Calculated properties

[DFT (PBE)] VTaCSi (R3m), -1% uniaxial strain along [0001]: atomic volume = 12.9 Å³ per atom
[MACE-MPA-0 (machine-learned potential)] FeSb2 (Pnnm), (010) plane strained biaxially by -1.5%: atomic volume = 19.7 Å³ per atom [lab value: unstrained FeSb2 (Pnnm): volume 20.32 Å³/atom (diffraction)]
[PET-OMAD-S (machine-learned potential)] Sc4AlN5 (R-3m): atomic volume = 10.6 Å³ per atom
[MACE-MPA-0 (machine-learned potential)] Ce2HfO6 (Immm): atomic volume = 12.7 Å³ per atom
[DFT (PBEsol)] Cu2ZnSnS4 (I-4), +0.8% biaxial strain in the (001) plane: atomic volume = 19.6 Å³ per atom [lab value: unstrained Cu2ZnSnS4 (I-4): volume 20.02 Å³/atom (293 K, diffraction)]
[GFN1-xTB (tight binding)] ordered Ga0.8Al0.2P (Imm2), (001) plane strained biaxially by -2.4%: atomic volume = 21.7 Å³ per atom
[DFT (PBEsol)] PbCaHf2O6 (P4/mmm), at 3 gigapascals: atomic volume = 13.4 Å³ per atom
[SevenNet-l3i5 (machine-learned potential)] ordered Hf0.5Zr0.5O2 (Pc): atomic volume = 11.6 Å³ per atom
[DFT (PBEsol)] Ge2SiN4 (Cc), +1.5% biaxial strain in the (100) plane: atomic volume = 10.9 Å³ per atom
[PET-MAD-S 1.6+D3(BJ) (machine-learned potential)] ordered In0.5Al1.5O3 (R3), (10-10) plane strained biaxially by -1.5%: atomic volume = 9.2 Å³ per atom
[r2SCAN meta-GGA] cubic K2SnBr6: atomic volume = 33.4 Å³ per atom
[DFT (PBE)] B2 CoGa, under uniaxial strain of -2.4% in the [110] direction: atomic volume = 11.9 Å³ per atom [lab value: unstrained CoGa (Pm-3m): volume 11.98 Å³/atom (diffraction)]
[rev-vdW-DF2] GaC (P63/mmc): atomic volume = 12.8 Å³ per atom
[SevenNet-l3i5 (machine-learned potential)] Au2BiScO4 (P-3m1), (0001) plane strained biaxially by -1.5%: atomic volume = 16.1 Å³ per atom
[CHGNet 0.3.0 (machine-learned potential)] Ni4In7Sb (R3m), (0001) plane strained biaxially by -1.2%: atomic volume = 19.9 Å³ per atom
[MACE-MPA-0+D3(BJ) (machine-learned potential)] ordered YTa0.5Nb0.5O4 (P2): atomic volume = 12.5 Å³ per atom